formula  space group  system  method  remark  calculated electronic band gap [eV]  measured
lead cadmium selenide Pb3CdSe4  P4/mmm, no. 123  uniaxially strained by -4.5% along [110], zero transverse strain  DFT-PBEsol  -  0.00  -
CdI2-type hafnium diselenide  -  +1.5% [0001] uniaxial strain  optB88-vdW  -  0.53  unstrained HfSe2 (P-3m1): band gap = 1.0 eV (295 K, scanning tunnelling spectroscopy)
Ba2SbSnAs  P2_1/m, no. 11  -  DFT-r2SCAN  doubtful: the gap is so narrow that the bands may be crossed or inverted  0.06  -
PbN3I  P2_1/m, no. 11  -  r²SCANh  -  3.16  -
ordered Cd0.8Zn0.2S  I-4m2, no. 119  biaxially strained by -0.8% in the (001) plane  DFT-PBEsol  -  1.11  -
K3LuH2F4  C2/m, no. 12  -  B3PW91  -  6.03  -
Cs2NaLaBr2Cl4  I4/mmm, no. 139  -  HSE06+D3(BJ)  -  6.11  -
Pd4Pt4Si3Ge  I4mm  -  MN15-L  -  0.00  -
Sb2STe2  Cm  -  r²SCAN+D3(BJ)  -  0.59  -
C6Br6  P2_1/c, no. 14  biaxially strained by +0.75% in the (100) plane  HSE06+D3  -  3.63  -
BiSbSe3  P2_1/m, no. 11  -  DFT-HSE06  -  0.91  -
C28H32CdO9  C2, no. 5  P = 1.5 GPa  HSE06+D3(BJ)  -  3.65  -
rubidium silver mercury telluride RbAgHgTe2  I-4m2, no. 119  -  DFT-r2SCAN  -  0.45  -
indium tungsten nitride InWN3  Pmc2_1, no. 26  with the lattice vectors of YWN3  RS-DDH  -  1.14  -
MgSnCSe  Pmm2  -  SCAN  -  0.62  -
GaAlSe2  P-6m2  on the lattice of GaAlTe2  vdW-DF-C09  -  0.19  -
Na2LiSbS4  I-4, no. 82  I-4 ordered phase, 100% dissimilar pairs  DFT-r2SCAN  -  2.55  -
potassium mercury phosphide K4HgP2  R-3m, no. 166  -  DFT-PBEsol  -  0.98  -
lithium niobium sulfide Li3Nb2S11  C2/c, no. 15  -  DSH  -  2.42  -
ordered NaAl0.25Ga0.75O2  P1, no. 1  with the lattice vectors of Cu4AlGa3O8  evGW0@PBEsol  -  6.37  -
zirconium germanide ZrGe3  Cmcm, no. 63  -  DFT-HSE06  -  0.00  -
C28H24N2O4S4  P-1, no. 2  P = 1 GPa  rVV10  doubtful: the cell isn't fully relaxed  0.89  -
ZrSeTe  I2_12_12_1, no. 24  +1% [010] uniaxial strain  GW (G₀W₀@HSE06)  -  2.29  -
cadmium zinc selenide Cd2Zn5Se7  R3m, no. 160  -  DFT-HSE06  -  1.86  -
ordered Mg0.5Cd0.5PbO2  Pmm2, no. 25  with the lattice vectors of MgCdSn2O4  HSE06+D3  -  1.73  -
RbKSrCr2O8  R3m, no. 160  biaxially strained by +4.5% in the (0001) plane  DFT-HSE06  -  4.49  -
In4N2PAs  Pmm2  -  DFT-PBEsol  -  0.00  -
CaLaAl4  F-43m  -  mBEEF  -  0.00  -
C4H5BrClN3  P-1, no. 2  biaxially strained by +1.5% in the (001) plane  HISS  -  3.98  -
C3H9ClSi  P2_1/m, no. 11  P = 4 GPa  DD-r²SCANH  -  9.56  -
calcium aluminum nitride Ca3AlN3  Cmcm, no. 63  -  DFT-PBEsol  -  0.21  -
AgZnIn2  R-3m  +2.4% biaxial strain in the (0001) plane  TM  -  0.00  -